DFT results

stannite Cu2ZnSnS4, temperature: 300 | Boltzmann equation in r2SCAN | isotropic average of the lattice thermal conductivity tensor at 300 K (Boltzmann transport, r2SCAN meta-GGA): 9.75 W m-1 K-1 | lowest directional κ_L at 300 K (r2SCAN): 9.30 W m-1 K-1 | κ_ph anisotropy ratio (max/min, 300 K, r2SCAN-BTE): 1.07 | average relative linewidth ⟨Γ/ω⟩ at 300 K from the r2SCAN phonon Boltzmann equation: 1.99 % | wave-like tunneling fraction of the lattice thermal conductivity at 300 K from the Boltzmann transport equation with r2SCAN: 1.64 % [measured: thermal conductivity = 3 W/(m K) (300 K, measured total conductivity of a poor electrical conductor)]
TiV2O4 in No. 65, temperature: 300 | Boltzmann equation in r2SCAN+U | average frequency-normalised phonon broadening at 300 K at the r2SCAN+U level: 3.7 % | wave-like tunneling fraction of the lattice thermal conductivity at 300 K from the Boltzmann transport equation with r2SCAN+U: 2.66 %
MnPd4 in Cmmm, (151) surface | DFT-r2SCAN | workfunction: 4.84 eV
SrWN3 in No. 1 | BSE on r2SCAN | N K-edge linear dichroism: 5.09 Mb | redshift of the first nitrogen K-edge peak from the conduction band onset by the Bethe-Salpeter equation: 0.8 eV
BaRh(010) slab in No. 63 | r2SCAN+rVV10 | workfunction: 2.27 eV
Na2PdSe2 in No. 36 | DFT-r2SCAN | formation energy: -0.95 eV per atom
Y3PdAl3Ge2 in No. 189 | anisotropic Eliashberg theory in r2SCAN | T_c (anisotropic Eliashberg, r2SCAN, any SOC correction included): 1.1 K
SmMoO4Cl in No. 12 | DFT-r2SCAN | bulk modulus: 75 GPa
CdAlSbS in No. 31 | r2SCAN+rVV10 | calculated density: 4.54 g/cm³ | decomposition energy ΔE_d (compound minus competing phases): 37 meV atom⁻¹ | atomisation energy per atom: 3.29 eV per atom
In4BiSb3 in No. 215 | r2SCAN+rVV10 | bulk modulus: 44 GPa
CsNdCdTe3 in No. 63 | DFT-r2SCAN | lattice thermal conductivity along the most conductive direction at 300 K (BTE, r2SCAN): 1.08 W m-1 K-1 | relative increase in r²SCAN κ_lat at T = 300 K on removing phonon-isotope scattering: 0.62 %
Sr2InAl3 in No. 8 | DFT-r2SCAN | √⟨v_F²⟩: 5.63 10⁵ m/s | plasma frequency along the a axis: 2.16 eV | plasma frequency along the b axis: 3.09 eV | plasma energy along the c direction: 1.93 eV
fergusonite YNbO4 in C2/c | DFT-HSE06 | calculated smallest direct gap: 5.38 eV [measured: optical gap = 4.3 eV (luminescence excitation spectrum)]
CaHf4O9 in No. 12 | DFT-HSE06 | calculated smallest direct gap: 3.36 eV | calculated band gap including spin-orbit coupling: 3.36 eV
Sr2Hf3O8 in No. 12 | DFT-HSE06 | calculated smallest direct gap: 5.31 eV | calculated band gap including spin-orbit coupling: 5.29 eV | calculated density: 7.80 g/cm³ | decomposition energy ΔE_d (compound minus competing phases): 61 meV atom⁻¹
YCu4Si2(111) slab in No. 65 | DFT-r2SCAN | workfunction: 4.14 eV